* BiIn2 (Fd-3m): TPSS electronic density of states near the Fermi level (within about 0.2 eV) 0.622 states/eV per atom
* hexagonal tungsten disilicide, (10-10) plane strained biaxially by +2.25%: DFT (PBEsol) V/N 13.8 Å³ per atom; vs measured: unstrained WSi2 (I4/mmm): volume = 13.48 Å³/atom (diffraction)
* CdK4P2 (R-3m): MS2 electron effective mass 0.29 m_e
* titanium dioxide(B) (C2/m), (100) biaxial strain, ε∥ = +1.5%, ε⊥ = 0: DFT (PBEsol) mean nearest-neighbour (NN) spacing 1.868 Å, shortest Ti–neighbor distance in the first coordination shell 1.778 Å, d_max from Ti to its first coordination shell 2.155 Å
* Cd5STe4 (R3m), -1.6% uniaxial strain parallel to [11-20]: DFT (PBEsol) computed Eg^dir 0.184 eV
* gamma-InSe (R3m), -1.6% uniaxial strain along [11-20]: PET-OMat-S+D3(BJ) (machine-learned potential) V/N 29.1 Å³ per atom
* NiAs-type manganese selenide, (0001) plane strained biaxially by -2%: PET-OMat-S (machine-learned potential) lowest Γ-point phonon frequency excluding acoustic modes (imaginary reported as negative) 135.3 cm-1
* NbNa3O8 (I-42m): SevenNet-l3i5 (machine-learned potential) E_f -1.29 eV atom⁻¹